Simulation summary

At the PBEsol level, InSc5GaN7 (space group Cm) shows an effective mass of electrons of 0.40 m_0.
At the PET-OMAD-S (machine-learned potential) level, wurtzite GaP (space group P63mc) shows a single-crystal elastic constant C44 of 37.10 GPa, a Voigt-Reuss-Hill Poisson ratio ν_VRH of 0.259, a hardness (Vickers, empirical estimate) of 6.702 GPa, a polycrystalline longitudinal sound velocity of 5.726 km s⁻¹, a v_t (polycrystal) of 3.267 km s⁻¹ and a θ_D from the mean sound velocity of 397.5 K. Experiment gives GaP (F-43m) a Poisson's ratio of 0.31 (single crystal), a Knoop hardness of 950 kgf/mm² (25 g load, orientation-dependent), a longitudinal speed of sound of 6.32 km/s (298 K) and a transverse speed of sound of 3.75 km/s. Experiment gives GaP (zincblende, F-43m) a Debye temperature of 456 K.
At the r²SCAN level, manganese(IV) oxide (space group P4₂nm, tetragonal) (pressurized to 8 GPa) shows a mean atomic volume of 9 A^3/atom. As measured, MnO2 (P42/mnm) at ambient pressure has a volume of 9.25 Å³/atom (diffraction).
According to PBE, HfCoSi (space group F-43m, cubic) (-2.25% biaxial strain parallel to (110)) has a total magnetic moment per atom of 0.2 μB/atom.
At the SevenNet-l3i5 (machine-learned potential) level, Sr₃HfTi₂O₉ (space group P4/mmm, tetragonal) (-1% biaxial strain parallel to (001)) shows a mean atomic volume of 13 A^3/atom.
According to LDA, Ga6AlP2As5 (space group R3m) (+2% uniaxial strain along [0001], other dimensions held) has a theoretical direct band gap of 0.563 eV.
According to PBEsol, rutile-type tantalum(IV) oxide (pressurized to 6 GPa) has an average DOS within approximately ±0.2 eV of the Fermi level of 0.394 states/eV per atom.
According to LDA, ordered Ba₀.₅Sr₀.₅Si₂ (space group P2/m, monoclinic) (+1.5% biaxial strain parallel to (010)) has a mean atomic volume of 24 A^3/atom.
At the PET-OMat-S (machine-learned potential) level, ordered Ga₀.₅Al₀.₅N (space group Pmn2₁, orthorhombic) shows a B_0 of 180 GPa.
At the r²SCAN level, zirconium(IV) silicate (space group P6₃mc, hexagonal) shows a theoretical direct band gap of 5.455 eV.
According to PBE, ordered OsGe₀.₂₅Si₀.₇₅ (space group R3, rhombohedral) has a mean atomic volume of 14 A^3/atom.
At the PBE level, Hf2ZrSnO8 (space group P-42m) shows an effective mass of electrons of 0.76 m_0.
According to PBEsol, Li₂HfN₂ (space group P-3m1, trigonal) has a B_0 of 144 GPa.
At the PBEsol level, Fe₃Sn (space group Fm-3m, cubic) shows a total magnetic moment per atom of 1.5 μB/atom. When Fe3Sn (P63/mmc) is measured, the saturation moment per atom is 1.7 μB (single crystal, 2 K, SQUID magnetometry).
At the LDA level, CaMn2SbBi (space group P3m1) (-1.6% uniaxial strain along [11-20]) shows an a-axis length of 4.237 Å, a unit-cell parameter c of 7.564 Å, a density of 6.860 g/cm3, a ⟨d_NN⟩ of 2.660 Å, a d_min(Ca–first shell) of 3.080 Å and a longest Ca bond length in the first coordination shell of 3.154 Å.
At the GFN1-xTB (tight binding) level, Ti7V (space group P-6m2) (-1% biaxial strain in the (0001) plane) shows a mean atomic volume of 17 A^3/atom.